Ra4BaO5 [I4/m] by r²SCAN+rVV10 => net magnetic moment 0.0 μB per atom
MgNi2O4 [Cccm] by r²SCAN+U => formation energy -1.6 eV per atom
NaAgMgZnGa2S6 [C2] by the study of doping limits (r²SCAN, against HSE06's band edges) => p-type doping limit above the valence-band top 1.20 eV, n-type doping limit below the conduction-band bottom 0.98 eV, lower doping limit 0.98 eV
rhombohedral Ac2AgO2P [R3m] by r2SCAN => bulk modulus 91 GPa
trigonal BiCuO18Sr5Ti5 [P3] by r2SCAN => volume 12 Å³ per atom
monoclinic Ca36N12SnTe17 [C2] by r2SCAN => shear modulus 31 GPa, Young's modulus 78 GPa
cubic Bi12Ir4Li [Im-3] by r²SCAN+rVV10 => density 11.88 g/cm³, energy above competing phases 22 meV/atom, cohesive energy 3.76 eV/atom, states at Fermi level 0.25 per eV per atom
trigonal AsFeO4 [P3121] by r²SCAN+U => largest atomic moment 3.84 μB, magnetisation 0.00 T, lead of parallel spins over the best other order -14 meV per magnetic atom [observed: AsFeO4 (P21/c): ordered moment = 4.01 μB (for Fe, 4.2 K, time-of-flight neutron powder diffraction)]
trigonal N2OZr2 [P-3m1] by r2SCAN => formation energy -2.3 eV per atom
tetragonal La2Pd5Si2 [P4/mmm] by r2SCAN => volume 18 Å³ per atom
monoclinic As6Cs2Te [Cm] by r²SCAN+rVV10 => volume 42 Å³ per atom
orthorhombic Cs2O4W [Fmm2] by r²SCAN+rVV10 => net magnetic moment 0.0 μB per atom
tetragonal Cl4K2Se [I4/mmm] by r²SCAN+rVV10 => formation energy -1.5 eV per atom
Heusler AlCo2Ti, (110) face, slab: large by r2SCAN => adsorption energy of H by r2SCAN -1.01 eV, adsorption energy of N by r2SCAN -1.88 eV, adsorption energy of H less that of N by r2SCAN 0.87 eV
Fe2CoB [Pnma] by r2SCAN => shear modulus 88 GPa, Young's modulus 231 GPa
Ca4HfZr3S12 [R3] by r2SCAN => shear modulus 27 GPa, Young's modulus 71 GPa
monoclinic InNa2O12P3Ti [Cc] by HSE06 => computed band gap 4.2 eV
rhombohedral As4CaGeNaSn3 [R3m] by r²SCAN+rVV10 => density 5.32 g/cm³, energy above competing phases 31 meV/atom, cohesive energy 3.45 eV/atom, states at Fermi level 0.14 per eV per atom
scheelite-type LuO4V by HSE06 => computed least direct gap 4.33 eV, density 7.06 g/cm³, energy above competing phases 44 meV/atom [observed: LuO4V (I41/amd): band gap = 3.76 eV (optical absorption); LuO4V (zircon-type, I41/amd): density = 6.266 g/cm³ (single crystal, 296 K, X-ray density, single-crystal X-ray diffraction)]
rhombohedral B6Ba3Ca2N12Na2Sr3 [R-3m] by HSE06 => volume 16 Å³ per atom
monoclinic O19PbTa7 [P2] by r2SCAN => volume 13 Å³ per atom
orthorhombic Pd13Tl3 [Amm2] by r2SCAN => volume 16 Å³ per atom
Al2Cr3O12 [R-3] by r2SCAN => net magnetic moment 0.0 μB per atom
orthorhombic BiHf2LuPt3Sn2 [C2221], (100) face by r2SCAN => surface energy 1.5 J/m²
orthorhombic NiO2Sr [P212121] by the study of doping limits (r²SCAN, against HSE06's band edges) => p-type doping limit above the valence-band top -0.56 eV, n-type doping limit below the conduction-band bottom 1.07 eV
AgGaSe2 [P-4m2] by HSE06 => computed least direct gap 0.95 eV [observed: AgGaSe2 (I-42d): band gap = 1.83 eV]
tetragonal MoO5Tl4 [I-4], (301) face by r2SCAN => surface energy 0.2 J/m²
hexagonal B6CaHf2 [P6/mmm] by r2SCAN => volume 11 Å³ per atom
cubic Pt3Sb4Zr3 [I-43d], compare: mixture by RPBE against the same mixture => energy in RPBE above the mixture of its competing phases 62 meV per atom
tetragonal Lu2N4O3Si3 [P-421m] by r2SCAN => volume 11 Å³ per atom
smithsonite (CO3Zn) by G₀W₀@r²SCAN, before the exciton => computed band gap by G0W0, before the exciton 6.93 eV
emplectite (BiCuS2) by r2SCAN => electronic permittivity by r2SCAN 13.23